PBE predicts that Ba4HfO12Ti2Zr (space group Amm2) (+2% (100) biaxial strain) (remark: doubtful) has a directionally averaged hole effective mass (harmonic mean) of 1.415 mₑ.

CHGNet 0.3.0 (machine-learned potential) gives MgSn5O6 (space group Cm) (+2.4% uniaxial strain along [010]) an E(ε) − E(0) of 3.048 meV per atom and a uniaxial stress (+ tensile, − compressive) of 2.034 GPa.

r2SCAN predicts that Ag2AuCo (space group Pmm2) (spin-unpolarized) (remark: doubtful) has an electronic DOS in a window of about ±0.4 eV centered on the Fermi energy of 1.122 states/eV per atom.

PBE predicts that Fe3Ni5 (space group Pmm2) has an electronic DOS in a window of about ±0.2 eV centered on the Fermi energy of 0.994 states/eV per atom, a spin polarisation near the Fermi level of -64.86 % and a maximum local spin moment of 2.667 μB.

PBE0@PBE gives Ba2Bi2Pb (space group Cmc21) (remark: doubtful: the step to a band edge, which was taken from another method's bands, may not hold here) a calculated direct band gap of 1.044 eV.

HSE06 gives AlBi2FeO6 (space group Pmm2) (remark: not the ground state) a calculated electronic band gap of 3.04 eV.

GW (G₀W₀@PBE) predicts that GaAlInN3 (space group P3m1) has a calculated electronic band gap of 2.31 eV.

PBE gives KLaO6Zr2 (space group Pmm2) (remark: doubtful) an electron band mass of 0.73 mₑ.

HSE06@PBE predicts that Mg4O5Zn (space group I4/m) has a calculated direct band gap of 5.326 eV.

PBE gives As4CrK6Na (space group Pmn21) a cell volume per atom of 32.0 Å³/atom.

PBE gives GaInN2 (space group Pmc21) a calculated direct band gap of 0.573 eV. In the lab, In0.5Ga0.5N (alloy, wurtzite, P63mc) shows a band gap of 1.75 eV (film, 295 K, optical absorption).

CHGNet 0.3.0 (machine-learned potential) gives CN3Ti4 (space group R-3m) (-1.5% (0001) biaxial strain) a cell volume per atom of 9.6 Å³/atom.

PBEsol predicts that Ta2Mo3Co3 (space group Amm2) (at 9 GPa) has a cell volume per atom of 13.6 Å³/atom.

PBEsol gives LaLuO6Y2 (space group Pm) (remark: doubtful) a directionally averaged hole effective mass (harmonic mean) of 1.069 mₑ.

r2SCAN predicts that Au3PS3 (space group R3c) has an electron band mass of 0.44 mₑ.

GW (G₀W₀@PBE) predicts that tetragonal barium titanate (at 8 gigapascals) has a calculated electronic band gap of 3.23 eV. Experiment gives BaTiO3 (tetragonal, P4mm) at ambient pressure a band gap of 3.3 eV.

PBEsol predicts that indium arsenide (space group Immm) has an electronic DOS in a window of about ±0.4 eV centered on the Fermi energy of 0.511 states/eV per atom, a Voigt–Reuss–Hill shear modulus of 27.56 GPa, a VRH Young's modulus of 73.27 GPa, a Poisson's ratio (Hill) of 0.329, a vL (polycrystal) of 3.940 km s⁻¹ and a polycrystalline transverse sound velocity of 1.987 km s⁻¹. In experiments on InAs (F-43m), the shear modulus is 28 GPa, the Young's modulus is 74 GPa, the Poisson's ratio is 0.3, the longitudinal speed of sound is 4.35 km/s and the transverse speed of sound is 2.35 km/s.

PBE+U gives spinel cadmium chromite (space group Fd-3m) (spin-unpolarized) (remark: doubtful: it includes the strain energy of another functional's geometry) an energy difference ΔE relative to the ferromagnetically initialised solution of 3774 meV per Cr atom.

LDA gives bismuth telluride (space group C2/c) a cell volume per atom of 33.1 Å³/atom. As measured, Bi2Te3 (R-3m) has a volume of 33.87 Å³/atom (diffraction).

LDA gives O4SbY (space group I41/amd) a calculated direct band gap of 2.485 eV.

PBE gives B2 CoTi (space group Pm-3m) a magnetic moment of 0.42 μB per atom.

LDA gives MgO7Zn6 (space group C2/m) a calculated electronic band gap of 1.67 eV.

rigid-ion Morse (force field) gives CoO2Zn (space group P-6m2) (remark: doubtful: it relaxed to a cell whose proportions differ from the given one's by over 8%) a Voigt–Reuss–Hill shear modulus of 45.85 GPa, a VRH Young's modulus of 124.4 GPa, an elastic stiffness coefficient c11 of 188.3 GPa, an elastic stiffness coefficient c12 of 154.7 GPa, an elastic stiffness coefficient c13 of 92.01 GPa and an elastic stiffness coefficient c33 of 247.5 GPa.

PBE predicts that HMoTi (space group Cm) has an electronic DOS in a window of about ±0.2 eV centered on the Fermi energy of 0.732 states/eV per atom and a ⟨vF⟩ of 3.537 10⁵ m/s.

PBEsol predicts that AlBGa2N4 (space group Cm) has an electron band mass of 0.30 mₑ.

PBEsol gives MoO8V3 (space group Cm) (at 6 gigapascals) an electronic DOS in a window of about ±0.4 eV centered on the Fermi energy of 0.401 states/eV per atom.

MACE-MPA-0 (machine-learned potential) gives InPPt5 (space group P4/mmm) (+1.5% biaxial strain parallel to (001), zero out-of-plane strain) an E(ε) − E(0) of 9.561 meV per atom and a half-trace of the in-plane stress tensor (compression negative) of 6.091 GPa.

PBEsol gives Be4GaRe (space group F-43m) (+2% uniaxial deformation along [111]) a cell volume per atom of 9.8 Å³/atom.

MACE-MPA-0 (machine-learned potential) predicts that ZrTi3Mo4Si8 (space group C2) (remark: doubtful: it relaxed to a cell whose proportions differ from the given one's by over 8%) has an E_form of -0.38 eV per atom.

PBEsol gives AlAs2In6P5 (space group R3m) (+3% (0001) biaxial strain) an a-axis lattice constant of 4.277 Å, a c-axis length of 70.12 Å, a volumetric mass density of 4.578 g/cm3, a nearest-neighbor distance averaged over all atoms of 2.544 Å, a minimum first-shell distance around In of 2.546 Å and a maximum first-shell bond length around indium of 2.633 Å.

optB88-vdW predicts that SnTe4Ti (space group P2/m) (keeping the ZrSnTe4 lattice) has an electronic DOS in a window of about ±0.2 eV centered on the Fermi energy of 0.602 states/eV per atom.

LDA predicts that Pb2Sn4S3Se3 (space group Pm) (-1.5% uniaxial strain along [001]) has a calculated electronic band gap of 0.30 eV.